compound & space group & system & method & remark & result & experiment \\
\hline
Cs2AgBiCl6 double perovskite & Fm-3m & - & r2SCAN & - & binding energy per atom relative to free atoms 3.00 eV atom⁻¹ & - \\
InAs (indium arsenide) & - & - & PBE+D3 & - & bulk modulus B_0 54 GPa & bulk modulus = 57.9 GPa (zincblende) \\
hashemite (barium chromate) & - & structure relaxed at the r²SCAN level & LC-ωPBE & - & calculated direct gap E_g^dir 9.92 eV & band gap = 2.6 eV \\
delta-tantalum nitride & - & - & HSE06 & - & lattice parameter a 4.374 angstrom & a = 4.33 Å (cubic) \\
H4B2O4 (tetrahydroxydiboron) & No. 14 & - & revPBE & it relaxed far from the starting structure & ΔE_f -1.29 eV atom⁻¹ & H4B2O4 (phase not stated): formation enthalpy = -1.455 eV/atom (single crystal, 298 K, reaction calorimetry) \\
B2 cesium iodide & - & geometry from r2SCAN plus rVV10 nonlocal correlation & LC-ωPBE & - & calculated VBM–CBM gap 9.82 eV & band gap = 6.1 eV (300 K, Tl-activated scintillator) \\
Cs2HgCl4 (cesium tetrachloromercurate) & No. 62 & - & HSE06+D3 & - & calculated VBM–CBM gap 4.34 eV & - \\
huanzalaite (magnesium tungstate) & - & - & LAK & - & C33 303 GPa; C44 73.7 GPa; C66 38.1 GPa & - \\
alpha-magnesium hydride & No. 136 & - & optB86b-vdW & - & calculated VBM–CBM gap 3.83 eV & - \\
HgSO4 & Pmn21 & - & r2SCAN+D4 & - & lattice parameter a 6.620 angstrom; lattice constant b 4.766 angstrom; c 4.821 angstrom & a = 6.581, b = 4.785, c = 4.821 Å (diffraction, on the paper's own axes) \\
normal spinel magnesium aluminate & - & - & LDA & - & C33 283 GPa; C44 149 GPa; C66 149 GPa & C44 = 154.8 GPa (spinel, 293 K) \\
In2BP3O12 & No. 176 & structure relaxed at the r²SCAN level & evGW0 & - & calculated VBM–CBM gap 7.86 eV & - \\